* Sc2Al2B3N7 [Imm2, #44]: DFT (PBEsol) V/N 9.2 Å3/atom
* CrFe5Al2 [I4/mmm, #139]: DFT (r2SCAN) (remark: doubtful: it relaxed to a cell whose proportions differ from the given one's by over 8%) V/N 12.3 Å3/atom
* HfTi4N [C2/c, #15]: PET-MAD-S 1.6 (machine-learned potential) V/N 15.9 Å3/atom
* PtPdAgGa [P4mm, #99]: HSEsol V/N 14.9 Å3/atom
* Ca3Sc3Sn2TaO14 [P321, #150]: DFT (r2SCAN) V/N 14.1 Å3/atom
* Sc2Ni2S7 [Fd-3m, #227]: PET-OMAD-S (machine-learned potential) V/N 16.9 Å3/atom
* C3HFTe3 [P2_1/c, #14], at 4 GPa: r2SCAN+D3(BJ) V/N 16.8 Å3/atom
* TiMo2S2Se4 [P3m1, #156]: rev-vdW-DF2 V/N 20.5 Å3/atom
* CrTi2HfC2N2 [Cm, #8], Cm ordering, 58% unlike pairs: DFT (PBEsol) V/N 9.9 Å3/atom
* ScPb2TaO6 [P4/mbm, #127], -2% uniaxial deformation along [100]: DFT (PBEsol) V/N 13.2 Å3/atom
* BaSrIn2Sb2 [P-3m1, #164]: DFT (r2SCAN) V/N 35.0 Å3/atom
* NbGe2 [Pnma, #62]: HSE12 V/N 16.7 Å3/atom
* MgCd3S3Se [Pmmm, #47], -0.75% (100) biaxial strain: hybrid DFT (HSE06) V/N 20.2 Å3/atom
* CaLaNi2Pb2 [P-3m1, #164]: DFT (PBEsol) V/N 22.1 Å3/atom
* NiSi [C2]: DFT (PBEsol) V/N 11.2 Å3/atom [expt.: NiSi (Pnma): volume 12.15 Å³/atom (diffraction)]
* LaTiNO2 [Pmma, #51]: DFT (PBEsol) V/N 12.1 Å3/atom
* Co2Pt7 [P-31m]: hybrid DFT (HSE06) V/N 14.7 Å3/atom
* tetragonal scheelite BiVO4, -3% uniaxial deformation along [001]: PET-OMAD-S (machine-learned potential) V/N 12.4 Å3/atom [expt.: unstrained BiVO4 (Pbcn): volume 13.51 Å³/atom (diffraction)]
* MgCdZn4Se6 [P3m1, #156], -2.25% uniaxial deformation along [1-100]: DFT (r2SCAN) V/N 24.1 Å3/atom
* BaPdRhGe2 [C2, #5]: DFT (PBEsol) V/N 20.9 Å3/atom
* CrPt5 [P4/mmm], -1% biaxial strain in the (001) plane: vdW-DF2 (remark: doubtful) V/N 16.4 Å3/atom
* Ba5SrTi4O14 [Amm2, #38], at 4.5 GPa: DFT (r2SCAN) V/N 13.6 Å3/atom
* CdHgSe2 [I-42d]: B1WC V/N 28.3 Å3/atom
* Cd4SiGe3N8 [P-4, #81]: DFT (r2SCAN) V/N 12.8 Å3/atom